Formula, Symmetry, System, Functional, Remark, Result, measured
L11 PtCu, R-3m, "Nᵢ[0] center, supercell of 32 atoms, under copper-rich conditions", GGA-PBE, -, ΔEf 3.05 eV, -
Sb4Se3S3, Pmn21, "sheet, 2 layers", r2SCAN+D3(BJ), -, electron affinity (EA) 4.21 eV, -
vanadium dioxide, -, "(100)-oriented film, roughly 9 Å in thickness, outermost O sites occupied by S", GGA-PBE, -, mean nearest-neighbour distance 1.918 angstrom; out-of-plane distance between the outermost atoms 9.926 angstrom; minimum distance d_min from a substitution site to any atom in the rest of the slab 2.263 angstrom, -
Hf₃ZrSeS₃Te₄, Cm, -, PBE+D3(BJ), -, formation energy per atom -1.20 eV/atom, -
ZrSSe, P3m1, "isolated sheet, 4 layers thick", HSE06@PBE, doubtful, electron affinity (EA) 4.80 eV, -
lacunar spinel Mo₄GaS₈, F-43m, "(001)-oriented surface, film 14.5 angstroms in thickness", r2SCAN+D3(BJ)-ATM, doubtful, E_vac − EF 5.12 eV, -
BiSbSe₃, R3m, -, PBEsol+D3, -, C44 43.53 GPa; Poisson's ratio (Voigt–Reuss–Hill average) 0.254, -
Tl, P63/mmc, "In substituting for Tl, 1 in 36", GGA-PBEsol, -, N(E) within ~0.4 eV of EF 0.433 states/eV per atom, -
ordered CdTe₀.₅Se₀.₅, P-4m2, -, HSE06@PBE, -, theoretical Eg 1.23 eV, -
ZrWN₂O₂, Pc, -, GGA-PBE, -, lattice parameter a 5.082 angstrom; length of lattice vector b 5.103 angstrom; lattice parameter c 5.287 angstrom; mass density 8.221 g/cc; mean nearest-neighbour distance 1.980 angstrom; β (conventional cell) 99.08 deg, -
body-centered cubic gold, -, "(111)-oriented surface, film 7.5 angstroms in thickness", PET-MAD-S 1.6 (machine-learned potential), -, surface energy γ 1.04 J/m², "Au (Fm-3m): mean surface energy = 1.41 J/m² (at melting point, in vacuum, zero creep)"
NaLi₂Rh₃O₆, C2/m, -, GGA-PBE, -, one-third of the trace of the high-frequency dielectric tensor 7.129; long-wavelength refractive index n∞ averaged over polarisation directions 2.670, -
yttrium niobate, P2₁, "(100)-oriented surface, film 10.4 angstroms in thickness", PBE0@PBE, -, IP 8.36 eV, -
SnGeSb₂Te₅, Cm, -, GGA-PBE, -, minimum atomic pair distance r_min 2.768 angstrom, -
cinnabar-type HgSe, P3121, "(10-10) surface, 9.8 Å film", GGA-PBEsol, -, IP 5.62 eV, HgSe (F-43m): ionisation energy = 5.8 eV (photoelectric threshold)
MoS2, -, sheet, GGA-PBE, -, IP 5.98 eV, -
CoAuSi₂, Pmn2₁, -, r²SCAN, doubtful: it includes the strain energy of another functional's geometry, formation energy per atom 0.00 eV/atom, -
epsilon-tricopper antimonide, -, "(100)-oriented surface, film 6.4 angstroms in thickness", GGA-PBE, -, N(E) within ~0.2 eV of EF 0.265 states/eV per atom, -
fcc cobalt, -, "Vac_Co[0] center, 27 atoms per supercell, pure elements as reference", RPBE, doubtful: it includes the strain energy of another functional's geometry, ΔEf 1.43 eV, "Co (fcc, Fm-3m): vacancy formation energy = 1.25 eV (polycrystal, 833 to 1333 K, inferred from quenched-in internal friction, attribution to single vacancies uncertain, quenching)"
E-phase TiNiSi, -, "(001)-oriented surface, film 13.9 angstroms in thickness", GGA-PBEsol, -, theoretical Eg 0.00 eV, -
BaHfO₂, R3m, -, MACE-MPA-0 (machine-learned potential), -, formation energy per atom -2.45 eV/atom, -
cesium lead bromide, I4/mcm, "Vac_Pb[0] center, 30 atoms per supercell, pure elements as reference", LDA, -, ΔEf 2.98 eV, -
SrAgAs, P63/mmc, "(11-20) surface, 4.4 Å film", revPBE+D3(BJ), -, electron affinity (EA) 2.92 eV, -
LaFe₄Sb₁₂, Im-3, "Ru_Fe center, 25% Ru-doped", PW91, -, total magnetic moment per cell 0.566 μ_B; largest local magnetic moment (spin contribution) 0.218 μ_B, -
stannous sulfate, Pnma, "isolated sheet, layer number N = 1", HSE06@PBE, -, electron affinity (EA) 3.37 eV, -
TiSn₂S₃Se₃, P3m1, "Vac_Se[0] center (site 3 of 3), calculated in a cell of 36 atoms", PBE+D3(BJ), -, average displacement of first-nearest-neighbor atoms away from the defect site -0.036 angstrom; greatest distance moved by any host atom 0.697 angstrom, -
CsCl-type PdAl, -, -, GGA-PBE, "doubtful: the run may have ended in a false, metastable or unconverged electronic or spin state", N(E) within ~0.2 eV of EF 0.469 states/eV per atom; mean Fermi speed 5.870 10⁵ m/s, -
ordered InSb₀.₂₅As₀.₇₅, P-42m, +3% biaxial strain in the (001) plane, GGA-PBEsol, -, lattice parameter a 6.370 angstrom; lattice parameter c 6.003 angstrom, -
M'-yttrium tantalate, -, -, MACE-MPA-0+D3(BJ) (machine-learned potential), -, formation energy per atom -3.48 eV/atom, "formation enthalpy = -2067 kJ/mol (M' monoclinic, powder, 298 K, oxide melt solution calorimetry with literature oxide enthalpies)"
PdCo₃Si₈, Cmmm, -, MACE-MPA-0 (machine-learned potential), -, cell volume per atom 13.7 Å^3/atom, -
W₂MoS₆, -, "Bi_W center (site 1 of 2) in a sheet, 25% Bi-doped", LDA, doubtful, theoretical width of the largest electronic gap close to EF 0.362 eV, -
calcium cyanamide, R-3m, "(11-20)-oriented surface, film 7.4 angstroms in thickness", GGA-PBE, -, IP 4.66 eV, -